* Mn2InO4 (space group Fd-3m, #227): r2SCAN maximum spin magnetic moment on a single atom 4.210 μB
* Nb2O5 (space group Pmmn, #59), uniaxial [001] strain of +2%: HSE06@PBE calculated direct gap Eg,dir 5.054 eV [measured: unstrained Nb2O5 (orthorhombic, Pbam): band gap = 3.5 eV]
* InGaPAs (space group I212121, #24): r2SCAN formation energy from the elements -0.42 eV/atom
* Au2Ni3Sb2 (space group Cm, #8): WC DOS near EF (about ±0.2 eV) 0.583 states/eV per atom
* NbW3TiN5 (space group P3m1): MACE-MPA-0 (machine-learned potential) bulk modulus B0 409 GPa
* Pt2Si (space group P63/mmc, #194), pressurized to 20 GPa: rSCAN DOS near EF (about ±0.2 eV) 0.401 states/eV per atom
* CdTe: r2SCAN theoretical density 5.653 g cm⁻³, mean distance to the closest neighbouring atom 2.840 angstrom, a 6.558 angstrom, minimum distance from Cd to any other atom 2.840 angstrom [measured: density = 5.85 g/cm³ (cubic), a = 6.482 Å (zincblende, 298 K)]
* ordered Sn0.5Ge0.5O2 (space group Cmmm, #65), uniaxial [001] strain of +1.5%: PBE mean atomic volume 11.5 A^3/atom
* ordered Ge0.25Si0.75 (space group P3m1, #156), uniaxial [0001] strain of +0.8%: PBE0@PBE calculated direct gap Eg,dir 1.896 eV
* WMoGeSi3 (space group Amm2, #38), +1% biaxial strain in (100), no Poisson relaxation: PBEsol mean distance to the closest neighbouring atom 2.616 angstrom, shortest bond length from Si to its first coordination sphere 2.598 angstrom, longest Si bond length in the first coordination shell 2.735 angstrom
* Hf2ZrTiSe8 (space group I-42m, #121): HSE06 calculated electronic band gap 1.03 eV
* AsSbSeTe2 (space group R3m): PBE+D3(BJ) formation energy from the elements -0.12 eV/atom
* HfZrN2F2 (space group P-4m2, #115): SevenNet-l3i5 (machine-learned potential) mean atomic volume 11.5 A^3/atom
* VAs2 (space group P6222, #180): WC DOS near EF (about ±0.2 eV) 0.752 states/eV per atom
* ordered AlSe0.5S0.5, 2D sheet: PBEsol a 3.630 angstrom, mean distance to the closest neighbouring atom 2.382 angstrom, thickness between the outermost atoms 4.844 angstrom, shortest bond length from S to its first coordination sphere 2.339 angstrom, longest S bond length in the first coordination shell 2.339 angstrom
* Sb (space group Pm-3m, #221), pressurized to 1.5 GPa: PBEsol DOS near EF (about ±0.2 eV) 0.467 states/eV per atom, average Fermi velocity 16.33 10⁵ m/s
* C14 Laves phase NbFe2 (space group P63/mmc): TPSS DOS near EF (about ±0.4 eV) 1.279 states/eV per atom, spin polarization near the Fermi level -4.24 %, maximum spin magnetic moment on a single atom 1.293 μB
* Fe2SbTe (space group P-6m2, #187), uniaxial [0001] strain of +1.6%: HSE06 maximum spin magnetic moment on a single atom 2.528 μB
* Cu2OSe (space group P-4m2, #115), +4.5% [100]/[001] shear strain: PBE+D3(BJ) DOS near EF (about ±0.2 eV) 0.442 states/eV per atom, average Fermi velocity 4.556 10⁵ m/s
* InGa2BN4 (space group P3m1, #156), pressurized to 12 GPa: PBE0@PBE calculated direct gap Eg,dir 2.901 eV
* quartz-type GaPO4, -0.75% isotropic strain within the (0001) plane: PBE a 4.972 angstrom, c-axis length 11.30 angstrom, theoretical density 3.391 g cm⁻³, mean distance to the closest neighbouring atom 1.596 angstrom, shortest bond length from P to its first coordination sphere 1.547 angstrom, longest P bond length in the first coordination shell 1.547 angstrom [measured: unstrained GaPO4 (P3121): a = 4.873, c = 11.032 Å (173 K, diffraction); unstrained GaPO4 (trigonal, P3121): density = 3.567 g/cm³]
* ScSi2TaO8 (space group I-4m2), +2% uniaxial strain along [001], other dimensions held: HSE06 calculated direct gap Eg,dir 5.357 eV
* CdCl2-type NiCl2 (space group R-3m): LDA (VWN) maximum spin magnetic moment on a single atom 1.412 μB [measured: ordered moment = 2.11 μB (CdCl2 type, for Ni)]
* perovskite InCrO3: r2SCAN (remark: not the ground state; doubtful: it includes the strain energy of another functional's geometry) formation energy from the elements -2.09 eV/atom
* TaSe2, 2D sheet, -0.75% uniaxial strain along the shortest lattice vector: MACE-MPA-0 (machine-learned potential) energy relative to the unstrained structure 0.417 meV per atom, σ2D (uniaxial, tensile positive) -0.512 N/m
* HgZnTe2 (space group R-3m): vdW-DF-cx DOS near EF (about ±0.2 eV) 0.544 states/eV per atom, average Fermi velocity 6.036 10⁵ m/s
* Sc2CuS3Se (space group P-6m2, #187): PBE+D3(BJ) magnetization M 0.05 Bohr magnetons per atom
* Mo2Ru3 (space group R-3m, #166), -2% isotropic strain within the (10-10) plane: PW91 DOS near EF (about ±0.2 eV) 1.221 states/eV per atom
* ordered Zr0.2Ti0.8N (space group R-3m, #166): r2SCAN (remark: doubtful: it includes the strain energy of another functional's geometry) formation energy from the elements -1.91 eV/atom
* Y2InN3 (space group P-3m1, #164), pressurized to 10 GPa: HSE06@PBE calculated electronic band gap 2.43 eV
* Cs2Pt3S2Se2 (space group Fmm2, #42), +2% biaxial strain in (001), no Poisson relaxation: PBE mh* (harmonic average over directions) 1.376 m0, energy relative to the unstrained structure 6.311 meV per atom, direction-averaged in-plane stress σip (positive for tension) 1.606 GPa
* hexagonal Li3Sb: HSE06@PBE calculated electronic band gap 0.95 eV [measured: band gap = 1.0 eV (α, Na3As type, thermal gap, approximate)]